Computed values

1. rock-salt BaSe: PET-OMat-S (machine-learned potential) volume per atom 37.4 A^3/atom; vs lab value: volume = 35.94 Å³/atom (diffraction)
2. 3R-CaSi$_2$ (No. 166): r²SCAN volume per atom 22.4 A^3/atom; vs lab value: CaSi2 (P-3m1): volume = 22.25 Å³/atom (diffraction)